Computed values

ZrSiC2 (P3m1, #156), ε = +2.4% along [11-20], all other strain components zero | rSCAN (remark: doubtful) | electron effective mass m* 0.29 m0
NiCuAl3 (P3m1, #156) | r²SCAN | K0 132 GPa
T2-MgAl2C2, [11-20] axis strained uniaxially by -3% | WC | computed min. direct gap 2.657 eV
LaYCu2O4 (P2/m, #10) | LDA | E_f -2.61 eV per atom
zinc-blende GaAs (F-43m, #216), [110] axis strained uniaxially by +1.2% | LDA | energy difference ΔE with respect to the unstrained lattice 1.167 meV per atom | σ_uniaxial (tensile > 0) 1.391 GPa
HfWTiC3 (P3m1, #156) | PET-OMAD-S (machine-learned potential) | E_f -0.67 eV per atom
fcc Ir, under +3.6% shear between [001] and [110] | GGA-PBEsol | electron-phonon interaction constant lambda 0.415 | electron mean free path at 300 K 8.734 nm [experiment: unstrained Ir (Fm-3m): electron–phonon coupling constant 0.34 (by McMillan's formula, inverted McMillan formula from Tc and the Debye temperature)]
AlB2-type HfB2 (P6/mmm) | r²SCAN | minimum optical phonon frequency ω_min at the Γ point (imaginary modes negative) 446.5 cm⁻¹ | basal-plane ρe-ph at 300 K 4.704 μΩ-cm | phonon-limited resistivity along the c axis at 300 K 5.688 μΩ-cm | electron-phonon interaction constant lambda 0.135 | electron mean free path at 300 K 45.95 nm [experiment: resistivity 11 μΩ cm, resistivity 9 μΩ cm (hexagonal)]